Computed values

cubic cesium tin chloride [Pm-3m, no. 221] by HSE06 => theoretical electronic band gap 1.14 eV; vs experiment: optical gap = 2.83 eV (at room temperature, by diffuse reflectance, on a powder)
Sc3RhS6 [R-3] by r2SCAN => average Bader volume of Sc 10.0 Å^3, average Bader volume of Rh 14.0 Å^3, average Bader volume of S 25.6 Å^3